MgTa2C (P63/mmc)
functional: DFT-r2SCAN
density: 10.57 g/cm³
cohesive energy: 6.66 eV/atom
states at Fermi level: 0.256 per eV per atom

KAgBi3 (I4mm)
functional: DFT-r2SCAN
energy of formation: -0.13 eV/atom

Nb3C2S2 (R-3m)
functional: DFT-r2SCAN
net moment: 0.00 μB/atom

Sr2Cu3O5 (Cmmm)
functional: vdW-DF-cx
energy of formation: -1.59 eV/atom

PdSeO3 (C2/m)
functional: DFT-HSE06
theoretical band gap: 2.19 eV
measured: PdSeO3 (P21/m): optical gap 2.71 eV (nanostructure, 2 layers, UV-vis absorption)

Th2MgCu2P4 (R-3m)
functional: DFT-r2SCAN
volume: 20.2 Å³/atom

CsAsO2 (P-4)
functional: DFT-r2SCAN
density: 4.21 g/cm³
cohesive energy: 3.92 eV/atom

NaW2O6 (P4/m)
functional: r2SCAN, for the best-conducting or the mean polarisation
energy of the lowest plasmon for the best-conducting or the mean polarisation: 2.18 eV